{"formula": "trigonal Ta3NbC2N2", "sg": "P3m1, no. 156", "case": "+2% uniaxial deformation along [0001]", "xc": "PET-OMat-S (machine-learned potential)", "mean atomic volume [Å3/atom]": 14}
{"formula": "orthorhombic ZrTaSiGe", "sg": "Pmmm, no. 47", "case": "at a pressure of 12 GPa", "xc": "GGA-PBE", "near-Fermi-level density of states (DOS, window half-width ≈ 0.2 eV) [states/eV per atom]": 0.439}
{"formula": "chalcopyrite AgGaS2", "sg": "I-42d, no. 122", "case": "ε_biax = +3% in the (001) plane", "xc": "PET-OMat-S (machine-learned potential)", "mean atomic volume [Å3/atom]": 22, "expt.": "unstrained AgGaS2 (I-42d): volume = 21.30 Å³/atom (diffraction)"}
{"formula": "HfO2", "sg": "P42/nmc", "xc": "GGA-PBEsol", "theoretical band gap [eV]": 4.4, "expt.": "HfO2 (amorphous): band gap = 5.7 eV (electron energy loss spectroscopy)"}
{"formula": "trigonal TiMoN2", "sg": "P-3m1, no. 164", "case": "at the lattice parameters of WMoN2", "xc": "r²SCAN", "near-Fermi-level density of states (DOS, window half-width ≈ 0.2 eV) [states/eV per atom]": 0.254, "⟨vF⟩ [10⁵ m/s]": 3.836}
{"formula": "monoclinic CoNi3GeSi3", "sg": "Pm, no. 6", "xc": "GGA-PBEsol", "enthalpy of formation [eV/atom]": -0.5}
{"formula": "cubic Cs3AlF6", "sg": "Fm-3m", "case": "+0.5% uniaxial strain along [110]", "xc": "PBE0@PBE", "theoretical lowest direct band-gap energy E_dir [eV]": 9.600}
{"formula": "HgCd2SeTe2", "sg": "I-4m2", "xc": "GGA-PBE", "lowest zone-centre optic mode frequency (negative when imaginary) [cm^-1]": 24.00}
{"formula": "orthorhombic ScBP2", "sg": "Amm2, no. 38", "case": "at the lattice parameters of ScBAs2", "xc": "TPSS", "near-Fermi-level density of states (DOS, window half-width ≈ 0.4 eV) [states/eV per atom]": 0.252}
{"formula": "NbMnCoAl", "sg": "F-43m", "xc": "GW (G0W0@PBE)", "remark": "doubtful: the step to a band edge, which was taken from another method's bands, may not hold here", "theoretical band gap [eV]": 0.0}
{"formula": "trigonal SrCd2Sb2", "sg": "P-3m1, no. 164", "case": "biaxially strained by +2.25% in the (10-10) plane, cell otherwise fixed", "xc": "GGA-PBE", "near-Fermi-level density of states (DOS, window half-width ≈ 0.2 eV) [states/eV per atom]": 0.033, "energy difference ΔE with respect to the unstrained lattice [meV atom⁻¹]": 7.250, "mean in-plane stress (negative in compression) [GPa]": 1.743}
{"formula": "hexagonal BaPt5", "sg": "P6/mmm, no. 191", "xc": "MACE-MPA-0 (machine-learned potential)", "mean atomic volume [Å3/atom]": 20}
{"formula": "KCrF4", "sg": "Fd-3m", "xc": "r²SCAN", "magnetization M [Bohr magnetons per atom]": 0.5}
{"formula": "BaAlSiH", "sg": "P3m1", "xc": "DFT-LDA", "remark": "doubtful", "hole effective mass mh* harmonically averaged over directions [m0]": 0.551}
{"formula": "rhombohedral NaSbTe2", "sg": "R-3m, no. 166", "case": "+1.2% uniaxial deformation along [0001]", "xc": "DFT-LDA", "mean atomic volume [Å3/atom]": 30}
{"formula": "hexagonal CdS", "sg": "P-6m2, no. 187", "xc": "DFT-LDA", "E − EWZ [meV atom⁻¹]": 290.0}
{"formula": "hexagonal GeSe", "sg": "P6_3mc, no. 186", "xc": "rev-vdW-DF2", "enthalpy of formation [eV/atom]": -0.1, "expt.": "GeSe (Pnma): formation enthalpy = -50.3 kJ/mol, or -0.26066 eV/atom (298.15 K)"}
{"formula": "orthorhombic TaNbAs2", "sg": "Imm2, no. 44", "case": "biaxially strained by +2.4% in the (100) plane, cell otherwise fixed", "xc": "r²SCAN", "energy difference ΔE with respect to the unstrained lattice [meV atom⁻¹]": 22.90, "mean in-plane stress (negative in compression) [GPa]": 8.483}
{"formula": "B2Te5", "sg": "I4/m", "xc": "rev-vdW-DF2", "hole effective mass mh* harmonically averaged over directions [m0]": 0.300, "VRH shear modulus G [GPa]": 25.50, "VRH Young's modulus [GPa]": 59.11, "single-crystal elastic constant C11 [GPa]": 57.77, "single-crystal elastic constant C12 [GPa]": 0.10}
{"formula": "orthorhombic Fe3Ni3Si2", "sg": "Pmmm, no. 47", "case": "ε_biax = -2% in the (100) plane", "xc": "DFT-LDA", "near-Fermi-level density of states (DOS, window half-width ≈ 0.2 eV) [states/eV per atom]": 0.844, "degree of spin polarisation around EF [%]": -60.09, "max. atomic spin moment ms [Bohr magnetons]": 1.926}
{"formula": "Ni3SO6", "sg": "R3", "xc": "HSE", "remark": "not the ground state", "max. atomic spin moment ms [Bohr magnetons]": 1.709}
{"formula": "monoclinic WMoO6", "sg": "P2_1, no. 4", "case": "ε_biax = +0.8% in the (001) plane", "xc": "WC", "mean atomic volume [Å3/atom]": 14}
{"formula": "ZrTiO4", "sg": "P-4m2", "case": "at 8 GPa", "xc": "revTPSS", "mean atomic volume [Å3/atom]": 10}
{"formula": "tetragonal Na5NiSO2", "sg": "P4/mmm, no. 123", "case": "ε_biax = +1% in the (100) plane", "xc": "GGA-PBEsol", "magnetization M [Bohr magnetons per atom]": 0.1}
{"formula": "orthorhombic NbNiV2Si4", "sg": "Pmm2, no. 25", "xc": "GGA-PBEsol", "density [g cm⁻³]": 5.780, "mean nearest-neighbour (NN) spacing [Å]": 2.437, "lattice parameter along the a axis [Å]": 3.311, "cell length b [Å]": 7.277, "lattice parameter c [Å]": 4.362, "mean Ni-site bond distance (CN = 12) [Å]": 2.633}
{"formula": "TaSiGe2", "sg": "P-4m2", "xc": "r²SCAN", "enthalpy of formation [eV/atom]": 0.6}
{"formula": "tetragonal Sr2HfRuO6", "sg": "I4/m, no. 87", "case": "ε_biax = +1% in the (100) plane", "xc": "RPBE", "theoretical band gap [eV]": 0.0}
{"formula": "orthorhombic RuPtPdNi", "sg": "Pmmm, no. 47", "case": "+3% [001]/[010] shear strain", "xc": "GGA-PBE", "near-Fermi-level density of states (DOS, window half-width ≈ 0.2 eV) [states/eV per atom]": 1.503}
{"formula": "CuPt-ordered Ga2PAs", "case": "+2.4% uniaxial deformation along [0001]", "xc": "GFN1-xTB (tight binding)", "energy difference ΔE with respect to the unstrained lattice [meV atom⁻¹]": 4.334, "stress along the uniaxial loading direction (positive for tension) [GPa]": 2.483}
{"formula": "WS2", "case": "2D form", "xc": "HSE", "EA [eV]": 3.6}
{"formula": "InBNSb", "sg": "P3m1", "case": "on the lattice of InBNAs", "xc": "HSE", "theoretical band gap [eV]": 0.0}
{"formula": "tetragonal KLaRuO4", "sg": "I4mm, no. 107", "case": "biaxially strained by +4.5% in the (001) plane, cell otherwise fixed", "xc": "revPBE", "density of states at the Fermi energy [states/eV per atom]": 0.968, "energy difference ΔE with respect to the unstrained lattice [meV atom⁻¹]": 46.40, "mean in-plane stress (negative in compression) [GPa]": 9.824}